Si2CGe [P3m1], neutral C-on-Ge antisite defect (site 1 of 2), 32 atoms/cell by MS2 → density of states N(E) averaged over approximately EF ± 0.4 eV 0.172 states/eV per atom
Mo3VS7Se [P3m1], Mo-site Cr (site 3 of 3), 16.7% Cr substitution by DFT (LDA) → density of states N(E) averaged over approximately EF ± 0.4 eV 0.269 states/eV per atom, net spin magnetic moment per cell 0.018 Bohr magnetons, maximum local spin moment 0.008 Bohr magnetons
gamma-Ni by DFT (LDA) → density of states N(E) averaged over approximately EF ± 0.4 eV 1.531 states/eV per atom, spin polarization near the Fermi level -66.28 %, maximum local spin moment 0.664 Bohr magnetons; vs experimental value: ordered moment 0.6 μB (for Ni, reduced to saturation at 0 K)
Ta8C5 [R-3m] by LAK → density of states N(E) averaged over approximately EF ± 0.4 eV 0.398 states/eV per atom